First-principles data

[rVV10] LiSr2AgO4 (P4/mmm), -1.5% uniaxial strain along [001]: volume = 14.1 Å³ per atom
[r²SCAN] tetragonal Al₂TeSe₄ (I4/m): lattice constant a = 7.686 Å, lattice constant c = 6.365 Å, density = 4.393 g/cm³, mean distance to the nearest neighbour = 2.473 Å, shortest distance from Te to its first shell of neighbours = 2.840 Å, longest distance from Te to its first shell of neighbours = 2.840 Å
[HISS] monoclinic TlSbF₄ (C2), (001) in-plane biaxial strain of +2%, no out-of-plane cell relaxation: lowest optical phonon at the zone centre (negative if imaginary) = 35.39 cm⁻¹
[GGA-PBEsol] cubic Pd₃NiSi₈ (Pm3̄m): formation energy = -0.32 eV per atom
[TPSS] rhombohedral NaH (R3m): volume = 14.0 Å³ per atom [measured: NaH (Fm-3m): volume = 14.53 Å³/atom (diffraction)]
[GGA-PBEsol] trigonal Mo₃TiC₂N₂ (P3̄m1): density = 8.053 g/cm³, mean distance to the nearest neighbour = 2.156 Å, lattice constant a = 2.875 Å, lattice constant c = 11.17 Å, mean distance from the Ti site to its 6 nearest neighbours = 2.191 Å
[r²SCAN] hexagonal LiNaTe (P6̄2m): calculated smallest direct gap = 2.975 eV
[r²SCAN] In3AlO6 (P-6m2), +1.6% uniaxial strain along [11-20]: calculated smallest direct gap = 2.171 eV
[GGA-PBEsol] Be2Cd2S3Te (R3m): elastic Debye temperature = 281.7 K
[GGA-PBEsol] tetragonal Ga₇As₆P (I4̄m2): elastic constant C13 = 50.67 GPa, elastic constant C33 = 112.5 GPa, elastic constant C44 = 56.29 GPa, Poisson's ratio (Hill average) = 0.242, Vickers hardness (empirical estimate) = 6.722 GPa, longitudinal speed of sound in a polycrystal = 5.033 km/s
[HSE] triclinic Ag₄YLa₃Te₈ (P1): calculated band gap = 1.52 eV
[rVV10] hexagonal Mo₂PtWS₈ (P6̄m2): lowest optical phonon at the zone centre (negative if imaginary) = 15.06 cm⁻¹